Formula & Symmetry & Functional & Calculated minimum direct band gap [eV] & observed \\
\hline
BaCd₂P₂ & No. 164 & WC & 0.619 & band gap 1.46 eV (powder, photoluminescence) \\